{"compound": "Sc2CuAg", "space_group": "P4/mmm", "method": "PBEsol", "mass density [g/cc]": 6.004, "mean distance to the closest neighbouring atom [Å]": 2.863, "average nearest-neighbor distance around Ag (CN = 8) [Å]": 2.863, "average nearest-neighbor distance around Cu (CN = 8) [Å]": 2.863}
{"compound": "ZrSe5", "space_group": "Cmcm, No. 63", "method": "optPBE-vdW", "G_Hill [GPa]": 11.69, "E_VRH [GPa]": 30.38, "Poisson's ratio (Hill)": 0.300}
{"compound": "CdZn5S3Se3", "space_group": "P3m1, No. 156", "method": "PBEsol+D3", "average volume per atom [A^3/atom]": 21.5}
{"compound": "orthorhombic LaYO3", "space_group": "Pnma, No. 62", "system": "under 9 GPa", "method": "r2SCAN+D3(BJ)-ATM", "average volume per atom [A^3/atom]": 14.4}
{"compound": "Nb8Sn", "space_group": "Fmmm", "method": "PBEsol", "formation energy [eV atom⁻¹]": -0.05}
{"compound": "rock-salt TaC", "space_group": "Fm-3m", "method": "RPA@r2SCAN", "formation energy [eV atom⁻¹]": -0.72, "experiment": "formation enthalpy -34.2 kcal/mol (NaCl type, 298 K)"}
{"compound": "Al2InP3", "space_group": "P6322", "method": "GFN1-xTB (tight binding)", "average volume per atom [A^3/atom]": 18.6}
{"compound": "FeCuN", "space_group": "P4/nmm, No. 129", "method": "HSE06", "remark": "doubtful", "K0 [GPa]": 146}
{"compound": "Ti2CuAl3", "space_group": "R-3m", "system": "+2.25% biaxial strain in the (11-20) plane, other dimensions held", "method": "HSE06", "remark": "without LO-TO splitting", "highest Γ-point phonon frequency [cm-1]": 498}
{"compound": "NaAgLiSb", "space_group": "P63mc, No. 186", "method": "LDA", "formation energy [eV atom⁻¹]": -0.36}
{"compound": "Nb3Ir", "space_group": "Pm-3n", "system": "+1% biaxial strain in the (001) plane, other dimensions held", "method": "r2SCAN+SOC", "theoretical VBM–CBM gap [eV]": 0.00, "experiment": "unstrained Nb3Ir (Pm-3n): band gap 0 eV (a metal, no gap)"}
{"compound": "MgCu3In2", "space_group": "P-3m1, No. 164", "method": "PBEsol", "average volume per atom [A^3/atom]": 15.9}